| crystal | symmetry | experiment | functional | remark | top optical phonon [cm-1] |
|---|---|---|---|---|---|
| brucite Mg(OH)2 | - | highest zone-centre phonon 3696 cm⁻¹ (brucite, powder, FTIR) | vdW-DF3-opt2 | without LO-TO splitting | 3658 |
| Sc3CrO6 | R-3 | - | PBE+U | without LO-TO splitting | 664 |